[r2SCAN] NbHf2ScN4 [Cmmm, no. 65]: calculated band gap = 0.00 eV
[HSE06] WCu6O12 [R-3, no. 148]: calculated band gap = 1.05 eV
[HSE06] tin(IV) pyrophosphate (SnP2O7) [P212121, no. 19]: calculated band gap = 5.69 eV
[HSE06+D3] Be3I4Br2 [Pna21, no. 33]: calculated band gap = 4.88 eV
[DD-RSH-CAM with spin-orbit coupling] SnKSb [P63mc, no. 186]: calculated band gap = 0.73 eV [observed: band gap 0.54 eV (powder, diffuse reflectance)]
[G0W0 with spin-orbit coupling] rhombohedral potassium niobium oxide: calculated band gap = 3.78 eV
[r²SCAN+rVV10] GaTaOs2 [Fm-3m, no. 225]: calculated band gap = 0.00 eV
[HSE06] GaGeNbO6 [P-421m, no. 113]: calculated band gap = 3.39 eV
[HSE06] Ga2Au3TlO6 [P63/mcm, no. 193]: calculated band gap = 0.33 eV
[r²SCAN+rVV10] Bi3Ga8Sb5 [P-4, no. 81]: calculated band gap = 0.00 eV
[DD-r²SCANH with spin-orbit coupling] Zn7(CN2)6(OH)F [Imm2, no. 44]: calculated band gap = 5.53 eV
[r2SCAN] TiAuS2 [P63/mmc, no. 194]: calculated band gap = 0.00 eV
[HSE06] LiBiTe2 [R-3m]: calculated band gap = 1.60 eV
[HSE06] GeB4O8 [C2, no. 5]: calculated band gap = 7.54 eV
[G0W0 with spin-orbit coupling] ordered CdTe0.8S0.2 [R3m, no. 160]: calculated band gap = 1.15 eV
[HSE06] hydrogen bromide (HBr) [Pnma, no. 62]: calculated band gap = 5.96 eV